First-principles data

Q: What does GGA-PBEsol give for Sr6CGeO2 (Imm2)?
A: The theoretical minimum direct energy gap is 0.742 eV.

Task: estimate the HSE result for Al4SbAs3 (P-43m) (-3% uniaxial strain along [001]).
Answer: theoretical minimum direct energy gap 1.271 eV

Q: What does GGA-PBE give for hexagonal ZnSe (+2% (0001) biaxial strain)?
A: The theoretical minimum direct energy gap is 1.095 eV.
In the lab, unstrained ZnSe (wurtzite, P63mc) shows a band gap of 2.8 eV.

Q: What does PBE0 give for SrTiO3 (P4mm)?
A: The theoretical minimum direct energy gap is 4.468 eV.
As measured, SrTiO3 (cubic perovskite) has a smallest direct gap of 3.75 eV (Γ-Γ).

Task: estimate the r²SCAN result for CeRu4P12 (Im-3) (at 8 GPa).
Answer: theoretical minimum direct energy gap 0.341 eV
In the lab, CeRu4P12 (filled skutterudite, Im-3) at ambient pressure shows an optical gap of 0.2 eV (optical).

Q: What does PBE+D3(BJ) give for Mg2Zn2STe3 (Pm) (+1.6% (001) biaxial strain)?
A: The theoretical minimum direct energy gap is 0.592 eV.

Task: estimate the HSE result for rock-salt KCl (Fm-3m).
Answer: theoretical minimum direct energy gap 6.457 eV
Experimentally, it has a band gap of 8.5 eV (NaCl type).

Task: estimate the HSE result for half-Heusler TaFeSb (F-43m) (+3% [110] uniaxial strain).
Answer: theoretical minimum direct energy gap 2.494 eV

Task: estimate the WC result for vacancy-ordered double perovskite Cs2SnCl6.
Answer: theoretical minimum direct energy gap 2.583 eV
In the lab, it shows an optical gap of 4.4 eV (cubic vacancy-ordered perovskite, powder, optical absorption).

Q: What does HSE give for Mg2Zn2Si4P3N5 (P1) (+2% [100] uniaxial strain)?
A: The theoretical minimum direct energy gap is 2.885 eV.

Task: estimate the r²SCAN+rVV10 result for anatase TiO2 (I41/amd).
Answer: theoretical minimum direct energy gap 2.849 eV
Experimentally, it has a smallest direct gap of 3.98 eV (anatase, experiment quoted from earlier work).

Task: estimate the GGA-PBE result for PbGe3Te4 (Cm).
Answer: theoretical minimum direct energy gap 0.633 eV

Q: What does vdW-DF-cx give for GaAlN2 (C2/m) (constrained to the ScAlN2 lattice)?
A: The theoretical minimum direct energy gap is 1.373 eV.

Task: estimate the r²SCANh result for SrCd2As2 (P-3m1).
Answer: theoretical minimum direct energy gap 1.243 eV

Q: What does LDA give for WSSe (R3m) (1 GPa)?
A: The theoretical minimum direct energy gap is 1.804 eV.
In experiments on WSSe (alloy, P63/mmc), the optical gap is 1.77 eV (1 layer, micro-photoluminescence peak).

Task: estimate the HSE06@PBE result for Zn2HfSnO6 (R3) (-1.6% biaxial strain in the (10-10) plane).
Answer: theoretical minimum direct energy gap 4.367 eV

Q: What does GGA-PBEsol give for Mg3PAs (Cmme) (+1.2% [001] uniaxial strain)?
A: The theoretical minimum direct energy gap is 0.550 eV.

Q: What does GGA-PBEsol give for hexagonal LaBr3 (P63/m)?
A: The theoretical minimum direct energy gap is 3.167 eV.
As measured, it has an optical gap of 5.4 eV (10 K, synchrotron luminescence excitation spectra).

Q: What does GGA-PBE give for zeta-Nb2O5 (-0.5% [100] uniaxial strain)?
A: The theoretical minimum direct energy gap is 2.664 eV.
Measurements on unstrained Nb2O5 (orthorhombic, Pbam) find a band gap of 3.5 eV.

Q: What does r²SCAN give for Na2TaO3 (C2/m)?
A: The theoretical minimum direct energy gap is 1.204 eV.

Q: What does r²SCANh give for Al3PAs2 (P3m1)?
A: The theoretical minimum direct energy gap is 3.254 eV.

Task: estimate the HSEsol result for wolframite-type ScNbO4 (-1% (001) biaxial strain).
Answer: theoretical minimum direct energy gap 5.021 eV
Measurements on ScNbO4 (P2/c) find an optical gap of 4.8 eV (from a fit with excitons, not a Tauc plot, at room temperature, by diffuse reflectance, on a powder).

Task: estimate the GW (G₀W₀@PBE) result for w-BN (P63mc) (-0.8% (10-10) biaxial strain).
Answer: theoretical minimum direct energy gap 10.35 eV
In the lab, BN (hexagonal (h-BN), P63/mmc) shows a smallest direct gap of 6.45 eV (film, doped, 300 K, photocurrent excitation spectroscopy).

Task: estimate the GW (G₀W₀@PBE) result for alpha-NaCoO2 (-4.5% [0001] uniaxial strain).
Answer: theoretical minimum direct energy gap 1.986 eV